{"compound": "SiC", "space_group": "Cm, No. 8", "method": "non-SCC DFTB (tight binding)", "remark": "doubtful: it relaxed to a cell whose proportions differ from the given one's by over 8%", "average volume per atom [Å³ per atom]": 12.5, "measured": "SiC (R3m): volume 10.33 Å³/atom (diffraction)"}
{"compound": "CdHgZnTe₃", "space_group": "P1, No. 1", "method": "PBEsol", "average volume per atom [Å³ per atom]": 32.0}
{"compound": "Cd₃SeTe₂", "space_group": "P31m, No. 157", "method": "BLYP", "average volume per atom [Å³ per atom]": 36.4}
{"compound": "NaCl-type AgI", "method": "PET-MAD-S 1.6 (machine-learned potential)", "average volume per atom [Å³ per atom]": 29.2, "measured": "AgI (P6mm): volume 34.45 Å³/atom (diffraction)"}
{"compound": "GaAl₅As₃P₃", "space_group": "Pmm2, No. 25", "method": "RPBE", "average volume per atom [Å³ per atom]": 22.8}
{"compound": "rock salt AlN", "method": "PBEsol", "average volume per atom [Å³ per atom]": 8.3, "measured": "AlN (P63mc): volume 10.43 Å³/atom (diffraction)"}
{"compound": "GaB₃As₄", "space_group": "P4̄3m, No. 215", "method": "PBEsol", "average volume per atom [Å³ per atom]": 15.7}
{"compound": "SrCaIr₃O₈", "space_group": "R3m, No. 160", "method": "SevenNet-0 (machine-learned potential)", "average volume per atom [Å³ per atom]": 13.9}
{"compound": "Cu₂AlGaS₄", "space_group": "I4̄, No. 82", "method": "MACE-MPA-0 (machine-learned potential)", "average volume per atom [Å³ per atom]": 19.0}
{"compound": "KN3", "space_group": "C2/m", "method": "LDA", "average volume per atom [Å³ per atom]": 18.4, "measured": "KN3 (I4/mcm): volume 16.62 Å³/atom (diffraction)"}
{"compound": "In₂PSb", "space_group": "R3̄m, No. 166", "method": "PBEsol", "average volume per atom [Å³ per atom]": 23.8}
{"compound": "AgAl₄", "space_group": "C2/m, No. 12", "method": "PET-MAD-S 1.6 (machine-learned potential)", "average volume per atom [Å³ per atom]": 16.2}
{"compound": "brannerite-type CdV₂O₆", "space_group": "C2/m, No. 12", "method": "PBEsol", "average volume per atom [Å³ per atom]": 11.7, "measured": "volume 12.01 Å³/atom (diffraction)"}
{"compound": "WSSe", "space_group": "R3m", "method": "PBEsol+D3(BJ)-ATM", "average volume per atom [Å³ per atom]": 17.6}
{"compound": "YScAlN₃", "space_group": "Imm2, No. 44", "method": "PBE", "average volume per atom [Å³ per atom]": 11.8}
{"compound": "Sc₂Ge₂S₅", "space_group": "P3̄m1, No. 164", "method": "rev-vdW-DF2", "average volume per atom [Å³ per atom]": 20.7}
{"compound": "Mn₃ZnS₄", "space_group": "Pm3̄m, No. 221", "method": "LDA", "average volume per atom [Å³ per atom]": 14.4}
{"compound": "Si₅C₃SnGe", "space_group": "Cm, No. 8", "method": "LDA", "average volume per atom [Å³ per atom]": 13.9}
{"compound": "PbSi₃C₂Ge₂", "space_group": "Cmm2, No. 35", "method": "PET-MAD-S 1.6 (machine-learned potential)", "average volume per atom [Å³ per atom]": 17.0}
{"compound": "SnCuO2", "space_group": "P4mm", "method": "rVV10", "average volume per atom [Å³ per atom]": 16.2}
{"compound": "AlNbO₄", "space_group": "P2₁, No. 4", "method": "PBEsol", "average volume per atom [Å³ per atom]": 9.8}
{"compound": "SnO₂", "space_group": "P4₂/nmc, No. 137", "method": "r2SCAN", "average volume per atom [Å³ per atom]": 11.4, "measured": "SnO2 (P42/mnm): volume 11.91 Å³/atom (diffraction)"}
{"compound": "Co3NiCu", "space_group": "Imm2", "method": "PBE", "average volume per atom [Å³ per atom]": 11.1}
{"compound": "InGaAl₂O₆", "space_group": "Cm, No. 8", "method": "r2SCAN", "average volume per atom [Å³ per atom]": 10.8}
{"compound": "Cu₂InAlO₄", "space_group": "P3̄m1, No. 164", "method": "MACE-MPA-0 (machine-learned potential)", "average volume per atom [Å³ per atom]": 12.3}
{"compound": "InAlMgO4", "space_group": "Cm", "method": "SevenNet-0 (machine-learned potential)", "average volume per atom [Å³ per atom]": 11.5}
{"compound": "SnGeS2Se2", "space_group": "Pm", "method": "rev-vdW-DF2", "average volume per atom [Å³ per atom]": 23.0}
{"compound": "BaSrCoMnO5", "space_group": "Pmmm", "method": "PET-OMat-S (machine-learned potential)", "average volume per atom [Å³ per atom]": 13.8}
{"compound": "CdZnO2", "space_group": "Pmn21", "method": "PBEsol", "average volume per atom [Å³ per atom]": 13.7}
{"compound": "Cu₂HfP₂", "space_group": "P3̄m1, No. 164", "method": "SevenNet-l3i5 (machine-learned potential)", "average volume per atom [Å³ per atom]": 15.4}
{"compound": "HfGeSi₂O₈", "space_group": "C222, No. 21", "method": "PBEsol", "average volume per atom [Å³ per atom]": 10.4}
{"compound": "K", "space_group": "Fm3̄m, No. 225", "method": "PET-OMat-S (machine-learned potential)", "average volume per atom [Å³ per atom]": 73.6, "measured": "K (Im-3m): volume 72.23 Å³/atom (78 K, diffraction)"}